First-principles data

When alpha-NaVO3 (space group C2/c) is calculated with revTPSS, the theoretical direct band gap is 3.40 eV. When NaVO3 (C2/c) is measured, the band gap is 3.1 eV (powder, 295 K, diffuse reflectance).